Calculated properties

LaCu5Sn in P63/mmc, slab: large by RPBE (remark: −1.41 eV on another face) → oxygen adsorption energy calculated with the RPBE functional -1.72 eV
Cu3Au-type PdCu3, (211) facet by DFT (r2SCAN) → E_surf 1.76 J/m^2
As5Se8 in F-43m, (311) facet by r2SCAN+rVV10 → E_surf 0.21 J/m^2
In3MoO7 in P21 by r2SCAN+U (remark: the magnetic order is undecided) → largest atomic magnetic moment 0.48 Bohr magnetons, net magnetization 0.09 T
Cu2ZnSnTe3Se in Cm by DFT (r2SCAN) → formation energy per atom -0.32 eV atom⁻¹
Sr2VCl6 in P321 by DFT (r2SCAN) (remark: the magnetic order is undecided) → net magnetic moment μ 0.11 μB per atom
Ag2InGaTe2Se2 in C2 by r2SCAN, without spin-orbit coupling, at 300 K → conduction-band density of states effective mass 0.08 m_0, density of states effective mass of holes mdh 1.17 m_0
YPt5 in P6/mmm, (20-21) facet by DFT (r2SCAN) → E_surf 1.65 J/m^2
Y2AgSe in Cmcm by DFT (r2SCAN) → net magnetic moment μ 0.00 μB per atom
Cs16Ag8LuSc7Br48 in Fm-3m by HSEsol → net magnetic moment μ 0.00 μB per atom
α-Al2O3 in R-3c, magnesium on the aluminum site by the study of a defect (r2SCAN, against HSE06's band edges, with one trapped carrier's self-interaction removed) → E_form (mid-gap Fermi level, growth conditions favoring the defect) -0.39 eV
Dy2CdTe4 in Fd-3m by DFT (r2SCAN) → formation energy per atom -1.35 eV atom⁻¹
Th2NiP2 in P63/mmc, (10-14) facet by DFT (r2SCAN) (remark: on (10−14), next to Ni and Th) → r²SCAN co-adsorption energy of adjacent H2 fragments -1.49 eV
Ca6GaN5 in P63/mcm by r2SCAN+rVV10 → bulk modulus 81 GPa
ZrBeSi in P63/mmc, (10-12) facet by DFT (r2SCAN) (remark: on (10−12)) → Ea(H2(g) dissociative adsorption, r2SCAN) 0 eV
Rh5Ga2As in Pbam by DFT (r2SCAN) → modulus of rigidity (G) 75 GPa, Young's modulus 200 GPa
Ag2CuPTe4 in I-4, sodium interstitial by r2SCAN+rVV10, against HSE06's band edges → acceptor charge transition level referenced to the VBM 0.47 eV
Ag2P2O7 in C2/m by DFT (r2SCAN) → largest atomic magnetic moment 0.44 Bohr magnetons, net magnetization 0.00 T, energy of the lowest non-ferromagnetic order relative to the ferromagnetic state -54 meV per magnetic atom
Ru4Ir3 in P63/m, (0001) surface by DFT (r2SCAN) → work function 5.33 eV
BaMgO2 in P3121, chlorine interstitial by r2SCAN, against HSE06's band edges → ionisation energy of the defect's deepest level with respect to the closer band edge 1.56 eV, acceptor charge transition level referenced to the VBM 1.56 eV
dolomite-type BaTi(BO3)2 in R-3 by DFT (r2SCAN) → volume 12.0 Å3/atom; vs expt.: volume 11.92 Å³/atom (diffraction)
K2Ga4O7 in P-31m by DFT (r2SCAN) → volume 11.9 Å3/atom
Ca3WO6 in P21/c, (001) facet by band alignment in G0W0 (on r2SCAN's bands) (remark: from the mean of two faces 1.0 eV apart; about 0.8 eV more on a face of like energy) → E_vac − E_VBM at the G0W0 level 6.97 eV, depth of the G0W0 conduction band minimum below the vacuum level at the most stable surface 1.66 eV
Li3WO4 in P2/c, (100) surface by DFT (r2SCAN) (remark: may be polar) → E_surf 0.80 J/m^2